Computed values

When aluminium chloride (C2/m) is calculated with PET-OMATPES (a learned potential that was trained on r²SCAN), at its own relaxed structure and not DFT's, the mean atomic volume is 23.3 A^3/atom. When AlCl3 (C2/m) is measured, the volume is 22.09 Å³/atom (diffraction).
When RuIn3 (P4_2/mnm) is calculated with vdW-DF3-opt2, the mean atomic volume is 22.5 A^3/atom.